Computed values

With r2SCAN+rVV10, we obtain for tetragonal KAgSe in P4/nmm, No. 129 an atomic volume of 25 Å³ per atom. In the lab, it shows a volume of 25.84 Å³/atom (diffraction).

With a hydrogen-like model (on r2SCAN's band mass), we obtain for a substitutional Bi impurity at the Ge site (BiGe) in zincblende GeSi (remark: a hydrogen-like estimate) a HSE06 donor charge transition level below the conduction band minimum of 0.02 eV and a distance of the deepest charge transition level from the closer band edge, calculated with HSE06 of 0.02 eV.

With HSE06, as a correction to r2SCAN, we obtain for the (100) surface plane of tetragonal yttrium vanadate in I4_1/amd, No. 141 a HSE06 electron affinity of 4.19 eV and an ionization energy I from DFT-HSE06 of 8.68 eV.

With r2SCAN+rVV10, we obtain for triclinic CuNbO3F in P-1, No. 2 a mass per unit volume of 5.44 g/cm^3, a signed distance to the hull of all other phases (positive above) of 40 meV per atom and a cohesive energy of 5.69 eV/atom.

Calculations on tetragonal Ti3Cu2 in I4/mmm, No. 139 with revTPSS yield a mass per unit volume of 6.21 g/cm^3 and a DOS(E_F) of 1.13 per eV per atom.

Calculations on orthorhombic Ag2SnSe2S in Cmc2_1, No. 36 with HSE06 yield a calculated direct band gap of 0.85 eV and a calculated SOC-corrected band gap of 0.80 eV.

With r2SCAN+rVV10, we obtain for orthorhombic InAsTe3 in Pnma, No. 62 an atomic volume of 31 Å³ per atom.

With r²SCAN, we obtain for Hf2NbMn8Al in P3m1 (elements: metals) a lowest antisite pair formation energy of 0.01 eV.

With r²SCAN, we obtain for cubic MgRh2Sb in Fm-3m, No. 225 a mass per unit volume of 9.30 g/cm^3, a signed distance to the hull of all other phases (positive above) of 67 meV per atom, a cohesive energy of 4.33 eV/atom and a DOS(E_F) of 0.54 per eV per atom.

Calculations on triclinic Cu2GaAlSeS3 in P1, No. 1 with a search for surface states (r2SCAN) (remark: may differ on a face or cut of like energy) yield a calculated extension of empty surface states into the gap from the conduction band edge of 0.00 eV, a calculated extension of filled surface states into the gap from the valence band edge of 0.00 eV and a calculated part of the energy gap E_g taken up by surface states of 0.00 eV.

With r²SCAN, we obtain for rhombohedral Ba4PdO6 in R-3c, No. 167 a mass per unit volume of 6.51 g/cm^3, a signed distance to the hull of all other phases (positive above) of -12 meV per atom and a cohesive energy of 4.98 eV/atom.

With r²SCAN, we obtain for monoclinic Ca7Sn16ReO32 in Cm, No. 8 a K_0 of 78 GPa.